Computed values

Within GGA-PBEsol, CsI (Fm-3m) (+3% biaxial strain in the (001) plane, other dimensions held) is found to have a lowest q = 0 optical phonon frequency ν_opt (minus sign if imaginary) of 47.00 cm-1. A nanosheet of Ge1 I2 was studied in GGA-PBEsol, where its average nearest-neighbor distance ⟨dNN⟩ equals 2.978 angstrom, its thickness between the outermost atoms equals 3.464 angstrom, its lattice parameter along the a axis equals 4.196 angstrom and its ⟨d⟩ from the Ge site to its 6 NNs equals 2.978 angstrom. Within GGA-PBEsol, C2 Ta1 Ti1 (R3̄m) (+1% uniaxial deformation along [0001]) is found to have a mean strain normal to the load axis of -0.229 %. Within GFN1-xTB (tight binding), B4N3P (P-6m2) (remark: doubtful: it relaxed to a cell whose proportions differ from the given one's by over 8%) is found to have a GH of 45.76 GPa, a Hill Young's modulus EH of 121.4 GPa, an elastic stiffness constant C11 of 598.4 GPa, an elastic stiffness constant C12 of 336.6 GPa, an elastic stiffness constant C13 of 8.39 GPa and an elastic stiffness constant C33 of 20.28 GPa. Within GGA-PBE, TiW (Cmmm) (+2% biaxial strain in the (001) plane) is found to have a lowest q = 0 optical phonon frequency ν_opt (minus sign if imaginary) of 146.1 cm-1. Sc2GaAlO6 (Cm) was studied in SevenNet-0+D3(BJ) (machine-learned potential), where its formation energy equals -3.01 eV per atom. Within GGA-PBE, high-temperature LaBO₃ (-2% uniaxial deformation along [001]) is found to have a longest O bond length in the first coordination shell of 1.384 angstrom and a mean strain normal to the load axis of 0.455 %. Within PET-OMat-S (machine-learned potential), ordered SnS₀.₅Te₀.₅ (C2/m) is found to have a formation energy of -0.33 eV per atom. Au1 C2 Co1 Se2 (Pc) was studied in r²SCAN+rVV10, where its calculated bandgap equals 0.00 eV. B2 Co1 Ni3 (Fmm2) (-1.5% uniaxial deformation along [001]) was studied in GGA-PBE, where its net magnetization equals 0.15 Bohr magnetons per atom. chalcopyrite MgSiP₂ (+3% biaxial (001) strain at constant perpendicular cell length) was studied in GGA-PBE, where its εs equals 11.9. Within r²SCANh, alpha-PbO2-type SnO₂ is found to have a calculated direct band gap of 2.878 eV. When SnO2 (Pbcn) is measured, the band gap is 3.74 eV (film, optical transmission). InGa2Al2P5 (Imm2) (-2.4% biaxial strain in the (010) plane) was studied in DFT-LDA, where its atomic volume equals 20.2 Å^3/atom. Ga1 In2 Se1 Te2 (Immm) (-3% uniaxial deformation along [010]) was studied in PBEsol+D3(BJ), where its N(E) within ~0.2 eV of EF equals 0.425 states/eV per atom. Within DFT-LDA, As1 Bi1 Ca1 Mn1 (I4/mmm) is found to have a maximum site-projected spin moment of 3.955 Bohr magnetons. Al2 O6 Sr1 Ti1 (P4/mmm) was studied in HSE03, where its calculated direct band gap equals 1.498 eV. Within GGA-PBE, CaPd2Ge2 (I4/mmm) (-1.5% biaxial strain in the (001) plane) (remark: doubtful) is found to have a strain energy per atom of 1.943 meV atom⁻¹. A nanosheet of Br3 Cl1 Fe1 Mg1 was studied in GGA-PBEsol, where its formation energy equals -1.13 eV per atom. Within PET-OMAD-S (machine-learned potential), zinc-blende CdS (F4̄3m) (+3% uniaxial deformation along [001]) is found to have a strain energy per atom of 2.004 meV atom⁻¹ and a uniaxial stress σ (positive in tension) of 0.900 GPa. Within GGA-PBE, ordered W₀.₅Mo₀.₅O₂ (P2₁/c) is found to have a ⟨d⟩ from the Mo site to its 6 NNs of 2.041 angstrom. Within PW91, Hf1 O6 Pb2 Zr1 (P4/mmm) (at 9 GPa) is found to have a calculated bandgap of 2.43 eV. La1 Lu1 O3 (P3m1) (+0.75% uniaxial deformation along [112̄0]) was studied in HSE06@PBE (remark: doubtful: the k-points may have missed a band edge, or a crossing of bands), where its calculated bandgap equals 6.01 eV. In the lab, La1 Lu1 O3 (Pnma) shows an optical gap of 5.6 eV (at an unstated temperature, on a single crystal). ordered In₀.₅Al₀.₅Sb (P3m1) was studied in TASK, where its hole effective mass (harmonic mean over directions) equals 0.192 m0. Within r2SCAN meta-GGA, Bi1 Na1 O6 Pb2 (P4mm) is found to have a formation energy of -1.12 eV per atom. antifluorite Mg₂Sn (at 1 GPa) was studied in MACE-MPA-0 (machine-learned potential), where its lowest q = 0 optical phonon frequency ν_opt (minus sign if imaginary) equals 197.1 cm-1. Co (Fm-3m) (+0.5% uniaxial strain along [111]) was studied in r2SCAN meta-GGA, where its net magnetization equals 1.89 Bohr magnetons per atom. When unstrained Co (fcc, Fm-3m) is measured, the saturation moment per atom is 1.7 μB (approximate value). Ga1 Mg4 Ni5 (P4/m) was studied in GGA-PBE, where its ρ_calc equals 5.529 g/cc, its average nearest-neighbor distance ⟨dNN⟩ equals 2.555 angstrom, its lattice parameter along the a axis equals 6.840 angstrom, its lattice parameter c equals 2.955 angstrom and its ⟨d⟩ from the Mg site to its 14 NNs equals 2.812 angstrom. Within r2SCAN meta-GGA, Cd1 Pd1 (P6̄m2) is found to have an atomic volume of 17.4 Å^3/atom. Experiment gives Cd1 Pd1 (P4/mmm) a volume of 16.64 Å³/atom (diffraction). Within r2SCAN meta-GGA, Cu2ZnSnSe4 (I-42m) (-1.6% uniaxial strain along [100]) is found to have an atomic volume of 23.0 Å^3/atom. In experiments on unstrained Cu2ZnSnSe4 (I-42m), the volume is 22.93 Å³/atom (diffraction). Within rev-vdW-DF2, BePbF4 (Pnma) (at 0.5 GPa) is found to have a lattice parameter along the a axis of 8.842 angstrom, a unit-cell edge length b of 5.388 angstrom, a lattice parameter c of 7.154 angstrom, a ρ_calc of 5.695 g/cc, an average nearest-neighbor distance ⟨dNN⟩ of 1.690 angstrom and a minimum distance from Pb to its nearest neighbors of 2.346 angstrom. Measurements on BePbF4 (Pnma) find a = 8.435, b = 5.341, c = 6.875 Å (diffraction, on the paper's own axes). Within GGA-PBEsol, Ca1 P2 Zn2 (P3̄m1) (biaxial ε∥ = -1.5%, (112̄0) plane) is found to have an electron band mass of 0.32 m0. Mo2 Nb1 Ta1 W2 (Amm2) (biaxial ε∥ = +1.6%, (100) plane) was studied in GGA-PBEsol, where its lattice parameter along the a axis equals 3.139 angstrom, its unit-cell edge length b equals 4.593 angstrom, its lattice parameter c equals 13.68 angstrom, its ρ_calc equals 14.04 g/cc, its average nearest-neighbor distance ⟨dNN⟩ equals 2.729 angstrom and its minimum distance from Mo to its nearest neighbors equals 2.703 angstrom.